tetragonal HfFeBaO₄ (No. 107)
functional: LDA
density of states N(E) averaged over approximately E_F ± 0.2 eV: 0.320 states/eV per atom
electron spin polarization in an energy window around E_F: -69.39 %
max. atomic spin moment m_s: 2.224 μB

trigonal SnHf₃S₈ (No. 164)
functional: r2SCAN+rVV10
electron effective mass m*: 0.54 mₑ

rhombohedral Co₃Cu (No. 166)
functional: SevenNet-0 (machine-learned potential)
G_H: 42.70 GPa
E_Hill: 118.8 GPa
elastic modulus C11: 349.1 GPa
elastic modulus C12: 176.5 GPa
elastic modulus C13: 103.7 GPa
elastic modulus C33: 231.9 GPa

tetragonal ordered Hf₀.₅Ti₀.₅N (No. 123), under +3% shear between [110] and [001]
functional: PBEsol
density of states N(E) averaged over approximately E_F ± 0.4 eV: 0.373 states/eV per atom

Hf2TiTaSi4 (Pmm2)
functional: PBEsol
mean atomic volume: 15.9 Å³ per atom

orthorhombic TaPb₂ScO₆ (No. 38), (010) biaxial strain, ε = +1.2%
functional: PBEsol
energy relative to the unstrained structure: 2.722 meV atom⁻¹
average in-plane normal stress (+ tensile, − compressive): 2.613 GPa

hexagonal Hg₂Na₂CTe (No. 187)
functional: LDA
E_f: 0.65 eV/atom

SrNbO3 (Cmcm), at 5 GPa
functional: r²SCAN
density of states N(E) averaged over approximately E_F ± 0.2 eV: 0.280 states/eV per atom
enthalpy difference with respect to the Pm-3m structure: 112.0 meV atom⁻¹

Na2TaNbO6 (Fm-3m), -1% uniaxial strain along [110]
functional: PBEsol
mean atomic volume: 12.2 Å³ per atom

24R-zinc sulphide, under uniaxial strain of +2% in the [0001] direction, other dimensions fixed
functional: PBEsol
calculated E_g^dir: 1.968 eV
measured: unstrained ZnS (β, zincblende, F-43m): band gap = 3.84 eV

rhombohedral Ta₂CuAgO₆ (No. 155), uniaxially strained by +0.5% along [0001]
functional: PBEsol
lattice constant a: 5.305 Å
lattice constant c: 14.13 Å
crystal density: 9.103 g/cc
average nearest-neighbor distance: 2.026 Å
shortest center-to-vertex distance in the Ag coordination polyhedron: 2.256 Å
largest Ag–ligand distance in the first coordination shell: 2.256 Å

cubic IrRu (No. 221), at the lattice parameters of RuAl
functional: PBE
density of states N(E) averaged over approximately E_F ± 0.2 eV: 1.816 states/eV per atom
average electron speed at the Fermi level: 3.331 10⁵ m/s
electron spin polarization in an energy window around E_F: 10.00 %
elastic modulus C11: 15.55 GPa
elastic modulus C12: 622.5 GPa
elastic modulus C44: 241.5 GPa

tetragonal LiInO (No. 123), under an applied pressure of 7.5 GPa
functional: LDA
mean atomic volume: 11.9 Å³ per atom

tetragonal ordered Cd₀.₅Mg₀.₅O (No. 129)
functional: r2SCAN+rVV10
crystal density: 5.418 g/cc
average nearest-neighbor distance: 2.096 Å
lattice constant a: 3.997 Å
lattice constant c: 6.474 Å
mean distance d_avg of the 4 nearest atoms from the Mg site: 2.058 Å

BaAgAs (P63/mmc), -0.75% uniaxial strain along [0001]
functional: PBE
lattice constant a: 4.666 Å
lattice constant c: 9.026 Å
crystal density: 6.246 g/cc
average nearest-neighbor distance: 2.967 Å
shortest center-to-vertex distance in the As coordination polyhedron: 2.694 Å
largest As–ligand distance in the first coordination shell: 2.694 Å
measured: unstrained BaAgAs (P63/mmc): a = 4.607, c = 8.915 Å (powder XRD)

trigonal CdB₂I₈ (No. 164)
functional: PBE+D3(BJ)
electron effective mass m*: 0.71 mₑ